Compound & Symmetry & System & Theory & Theoretical electronic band gap [eV] & experiment \\
\hline
matlockite (PbFCl) & P4/nmm, #129 & at 1 GPa & PBEsol & 3.36 & PbFCl (P4/nmm) at ambient pressure: band gap = 5.2 eV (single crystal, reflection spectroscopy) \\
spinel MnIn₂O₄ & - & +0.75% biaxial strain in the (001) plane & HSE06 & 2.09 & - \\
calcite-type InBO₃ & R3̄c, #167 & - & optB88-vdW & 2.66 & band gap = 5.3 eV (calcite type, powder) \\
NbWS₄ & Cm, #8 & +1.2% biaxial strain in the (100) plane & r²SCAN+rVV10 & 0.00 & - \\
CoPtGeSi & P4mm & - & LAK & 0.00 & - \\
WMoAs₂I₂ & P6̄m2, #187 & - & rev-vdW-DF2 & 0.00 & - \\
AlBN2 & P3m1 & -3.6% biaxial strain in the (0001) plane, other dimensions held & HSE06@PBE & 5.09 & - \\
CaAl₂Si₂ & P3̄m1, #164 & +2% biaxial strain in the (0001) plane & PBE & 0.00 & unstrained CaAl2Si2 (CaAl2Si2 type, P-3m1): band gap = 0 eV (a metal, no gap) \\
V3B4 & Immm & +1.6% biaxial strain in the (001) plane & LDA & 0.00 & - \\
InAl₂N₃ & Cc, #9 & -0.75% biaxial strain in the (010) plane & PBE0@PBE & 3.92 & - \\
Sr₂ZrTiO₆ & Fm3̄m, #225 & -1% biaxial strain in the (111) plane & revPBE & 2.42 & - \\
Ge₃HfO₈ & P2/m, #10 & - & r²SCAN+rVV10 & 2.19 & - \\
BaSnCSe & R3m, #160 & at 2 GPa & PBEsol & 0.00 & - \\
LaScHf₂O₇ & C2, #5 & on the lattice of YScHf2O7 & r2SCAN & 4.58 & - \\
rutile TiO₂ & - & - & LDA & 1.80 & band gap = 3.0 eV (rutile, direct) \\
Mg6SeTe5 & Cmmm & +2.4% biaxial strain in the (001) plane & HSE06@PBE & 1.06 & - \\